First-principles data

1. Pb3Ti2SnO9 (space group Cm), -4.5% uniaxial strain along [001], other dimensions held: revTPSS electron effective mass 1.30 m₀
2. Li2SiSe2S (space group Cmc2_1): r²SCAN+rVV10 electron effective mass 0.55 m₀
3. C24H56BiI9N4 (space group P-1): r²SCAN+SOC (remark: doubtful: the cell may not be fully relaxed) hole effective mass mh* harmonically averaged over directions 3.870 m₀
4. PtAgCu2 (space group P2/m): EAM (force field) (remark: without LO-TO splitting) highest phonon wavenumber at q = 0 (without LO–TO splitting) 249 cm^-1
5. KCsSeF6 (space group P312): r2SCAN calculated band gap 4.90 eV
6. magnesium lead tin sulfide MgPb3Sn2S6 (space group P3m1): PBEsol stiffness matrix element C44 48.67 GPa, Poisson's ratio (Hill) 0.280, aggregate compressional wave velocity VP 4.107 km s⁻¹, transverse wave speed cT in a polycrystalline solid 2.271 km s⁻¹, Debye characteristic temperature from elastic data 262.4 K
7. CrCu3 (space group Pmmn), +1% biaxial strain in the (001) plane: PBEsol+DMFT highest long-lived on-site d-electron moment in the paramagnetic (PM) phase 3.986 μ_B, maximum equal-time d-shell moment 4.122 μ_B
8. S (space group C2/c), +1.5% biaxial strain in the (100) plane: HSE06+D3 longest S–neighbour distance in the first coordination sphere 2.054 angstrom, strain component in the direction normal to (100) -2.274 %
9. nickel titanium oxide NiTiO3 (space group R32), -4.5% biaxial strain in the (0001) plane: PBEsol+DMFT (remark: not the ground state) highest long-lived on-site d-electron moment in the paramagnetic (PM) phase 1.818 μ_B, maximum equal-time d-shell moment 1.876 μ_B
10. chromium tantalum niobium nitride CrTa2NbN4 (space group R3m): MACE-MPA-0 (machine-learned potential) atomic volume 10.3 Å³/atom
11. intermetallic Ru3Pt2Ni (space group C2/m): r2SCAN average DOS within approximately ±0.2 eV of the Fermi level 1.189 states/eV per atom, Voigt–Reuss–Hill shear modulus 154.2 GPa, modulus of elasticity (Hill average) 393.5 GPa, Poisson's ratio (Hill) 0.276, aggregate compressional wave velocity VP 5.718 km s⁻¹, transverse wave speed cT in a polycrystalline solid 3.182 km s⁻¹
12. TaCo3 (space group P63/mmc): PBEsol bulk modulus B 276 GPa
13. Ni3Sn4 (space group C2/m): r2SCAN atomic volume 17.7 Å³/atom [measured: volume = 17.86 Å³/atom (diffraction)]
14. intermetallic CrRu8 (space group I4/mmm): PET-OMat-S (machine-learned potential) Voigt–Reuss–Hill shear modulus 141.7 GPa, modulus of elasticity (Hill average) 362.2 GPa, stiffness matrix element C11 503.1 GPa, stiffness matrix element C12 95.85 GPa, stiffness matrix element C13 216.6 GPa, stiffness matrix element C33 385.5 GPa
15. Al4GaN2As3 (space group I-4m2): SG4 formation energy -0.34 eV per atom
16. 1T-VS2 (space group P-3m1), at 3 GPa: HSE06+D3(BJ) average DOS within approximately ±0.2 eV of the Fermi level 0.456 states/eV per atom
17. intermetallic Y3PdIn5 (space group P-62m): r2SCAN atomic volume 24.0 Å³/atom
18. Nb3FeCu (space group Fmmm), -1.5% biaxial strain in the (001) plane: PET-MAD-S 1.6 (machine-learned potential) E(ε) − E(0) 4.826 meV/atom, half-trace of the in-plane stress tensor (compression negative) -3.182 GPa
19. potassium sodium lanthanum fluoride K2NaLaF6 (space group I4/m), -1.5% biaxial strain in the (001) plane: HSE06 electron effective mass 0.56 m₀
20. MgSiO3 post-perovskite (space group Cmcm): SevenNet-0 (machine-learned potential) formation energy -2.59 eV per atom [measured: MgSiO3 (I): formation enthalpy = -1548.9 kJ/mol, or -3.2107 eV/atom (298.15 K, HF solution calorimetry)]
21. Ta2AgCo3Ni2 (space group Cmmm): HSE06 (remark: without LO-TO splitting) highest phonon wavenumber at q = 0 (without LO–TO splitting) 277 cm^-1
22. ordered PbSe0.5S0.5 (space group P4/mmm), -1.5% biaxial strain in the (001) plane: r2SCAN atomic volume 27.4 Å³/atom
23. Sn3Si3C4Ge2 (space group Cm), +1.6% biaxial strain in the (001) plane: r2SCAN longest C–neighbour distance in the first coordination sphere 2.400 angstrom, strain component in the direction normal to (001) -0.579 %
24. Nb3VO8 (space group Pmmm), -0.8% uniaxial strain along [100]: SevenNet-l3i5 (machine-learned potential) atomic volume 12.0 Å³/atom